{"formula": "GaSc5N6", "sg": "P4/mmm", "case": "-1% biaxial strain in the (001) plane", "xc": "DFT-PBEsol", "V/N [Å3/atom]": 10.8}
{"formula": "L12 Au3Cu", "observed": "volume = 15.76 Å³/atom (diffraction)", "xc": "RPBE", "V/N [Å3/atom]": 17.2}
{"formula": "Cd3ZnTe4", "sg": "P-43m", "xc": "PBEsol+D3(BJ)", "V/N [Å3/atom]": 31.1}
{"formula": "δ-WN", "observed": "volume = 10.23 Å³/atom (diffraction)", "xc": "DFT-r2SCAN", "V/N [Å3/atom]": 10.3}
{"formula": "fcc Co", "case": "+0.5% biaxial strain in the (110) plane", "observed": "unstrained Co (Fm-3m): volume = 11.13 Å³/atom (291 K, diffraction)", "xc": "DFT-PBE", "V/N [Å3/atom]": 10.9}
{"formula": "Mg3P2", "sg": "P-3m1", "case": "-1% biaxial strain in the (0001) plane", "observed": "unstrained Mg3P2 (Pn-3m): volume = 20.75 Å³/atom (diffraction)", "xc": "DFT-PBE", "remark": "doubtful: the cell isn't fully relaxed", "V/N [Å3/atom]": 19.9}
{"formula": "CsCl-type YMg", "observed": "volume = 27.65 Å³/atom (diffraction)", "xc": "PET-OMAD-S (machine-learned potential)", "V/N [Å3/atom]": 26.5}
{"formula": "Zn5CdS5Se", "sg": "P3m1", "xc": "PET-OMat-S (machine-learned potential)", "V/N [Å3/atom]": 21.7}
{"formula": "MgCaTe2Se8", "sg": "I-4", "case": "at 4 GPa", "xc": "PET-OMat-S (machine-learned potential)", "V/N [Å3/atom]": 25.1}
{"formula": "SnSi3O8", "sg": "C2/m", "case": "at 6 GPa", "xc": "WC", "V/N [Å3/atom]": 8.8}
{"formula": "NbTaO5", "sg": "I4mm", "xc": "MACE-MPA-0 (machine-learned potential)", "V/N [Å3/atom]": 19.4}
{"formula": "Li3As", "sg": "P6_3/mmc", "observed": "volume = 16.27 Å³/atom (diffraction)", "xc": "RPBE+D3", "V/N [Å3/atom]": 15.5}
{"formula": "La2O2Te", "sg": "I4/mmm", "case": "+1% biaxial strain in the (001) plane", "observed": "unstrained La2O2Te (I4/mmm): volume = 22.26 Å³/atom (diffraction)", "xc": "DFT-PBE", "V/N [Å3/atom]": 22.9}
{"formula": "VCo2Si6", "sg": "P-3m1", "xc": "DFT-PBE", "V/N [Å3/atom]": 13.7}
{"formula": "MoW2Si6", "sg": "C222", "case": "-1% uniaxial strain along [001]", "xc": "optB88-vdW", "V/N [Å3/atom]": 13.7}
{"formula": "NiCrZnO4", "sg": "Imma", "xc": "PBE+U", "V/N [Å3/atom]": 10.6}